DFT results

NaGeO(AsO4) [C2/c] / DFT (r2SCAN) / net magnetization: 0.00 μB/atom
geikielite (MgTiO3) [R-3] / r2SCAN+rVV10 / V/N: 10.2 Å³ per atom; vs lab value: volume 10.25 Å³/atom (diffraction)
Bi2ZnTiO6 [Amm2] / HSE06+D3 / calculated direct gap E_g^dir: 4.06 eV / theoretical density: 7.97 g/cm^3 / formation energy with respect to competing phases: 64 meV atom⁻¹
rhombohedral Mg₆Co₇ [R-3m] / DFT (PBE) / theoretical density: 4.94 g/cm^3 / formation energy with respect to competing phases: 49 meV atom⁻¹ / cohesion energy: 3.37 eV atom⁻¹ / total density of states (TDOS) at E_F: 0.99 per eV per atom
monoclinic TlAuS₂ [C2/c] / r2SCAN+rVV10 / theoretical density: 7.69 g/cm^3 / formation energy with respect to competing phases: 90 meV atom⁻¹ / cohesion energy: 3.23 eV atom⁻¹
monoclinic LuBi₃O₄Se₂ [Cm] / r2SCAN+rVV10 / net magnetization: 0.00 μB/atom
RbTi2OTe2 [P4/mmm], no spin / r2SCAN+rVV10 / bulk modulus B: 54 GPa
K2MgF4 [I4/mmm] / DD-r2SCANH / calculated energy gap: 12.88 eV